Simulation summary

| compound | symmetry | system | method | remark | calculated energy band gap [eV] | measured |
|---|---|---|---|---|---|---|
| TaTi3P4 | C2 | at 4 GPa | r2SCAN | - | 0.00 | - |
| triclinic AgGaSO | P1, No. 1 | P1 ordered phase, 60% dissimilar pairs | HSE06 | doubtful: a label or description may not fit the structure that was computed | 1.83 | - |
| cubic Ba4AsTe3 | Pm-3m, No. 221 | - | LDA | - | 0.00 | - |
| rhombohedral IrSn | R-3m, No. 166 | - | HSE06 | - | 0.00 | - |
| tetragonal Sr2ZrPt3Sb4 | P-4m2, No. 115 | biaxially strained by -1.2% in the (001) plane | HSE06 | - | 0.00 | - |
| tetragonal MnFe3Se4 | P-42m, No. 111 | - | PBEsol | - | 0.00 | - |
| trigonal Cd3Zn5S4Se4 | P3m1, No. 156 | pressurized to 2 GPa | r2SCAN | - | 1.30 | - |
| Hf2Zr6ON | P4/mmm | P4/mmm order with 33% unlike pairs | rMS-RPBEl | - | 0.00 | - |
| rhombohedral Lu2SbBi | R-3m, No. 166 | - | LDA | - | 0.00 | - |
| tetragonal Hf2CN | P4/mmm, No. 123 | - | r2SCAN-L | - | 0.00 | - |
| trigonal Zn7HgSe7Te | P3m1, No. 156 | in the unit cell of Cd7HgSe7Te | HSE06 | - | 0.66 | - |
| Ta2GaGe | P63/mmc | - | vdW-DF-C09 | - | 0.00 | - |
| trigonal CsMnFeO6 | P312, No. 149 | - | PBEsol | - | 0.00 | - |
| hexagonal YAuO2 | P6_3/mmc, No. 194 | biaxially strained by +0.5% in the (0001) plane | HSE06@PBE | - | 3.42 | - |
| monoclinic C6H7N3O3 | P2_1/c, No. 14 | biaxially strained by -0.8% in the (001) plane | r2SCAN | - | 3.36 | - |
| triclinic Sc2Si4O11 | P-1, No. 2 | - | r2SCAN+rVV10 | - | 4.69 | - |
| rhombohedral Ga6AlP6Sb | R3m, No. 160 | - | HSE06 | - | 0.66 | - |
| Rh3Co4Ag | Pmm2 | - | PBEsol | - | 0.00 | - |
| monoclinic Al2InGa5As7Sb | Pm, No. 6 | +1% axial strain in the [001] direction | HSE06 | doubtful: the result may owe much to the strain of another method's geometry | 0.30 | - |
| hexagonal V2GaC | P6_3/mmc, No. 194 | - | PBEsol | - | 0.00 | - |
| α-TeO2 | P4_12_12, No. 92 | -1% axial strain in the [001] direction | LDA | - | 2.85 | unstrained TeO2 (P41212): band gap = 3.58 eV (powder, 295 K, diffuse reflectance) |
| trigonal AgAlS2 | P3m1, No. 156 | ε = +1% along [11-20], all other strain components zero | PBEsol | - | 1.74 | unstrained AgAlS2 (I-42d): band gap = 3.13 eV (single crystal, room-temperature gap) |
| orthorhombic SiH2ClI | Pna2_1, No. 33 | - | HSE06+D3 | - | 5.34 | - |
| orthorhombic LiAgCu4Ga2S8 | Amm2, No. 38 | - | PBEsol | - | 0.00 | - |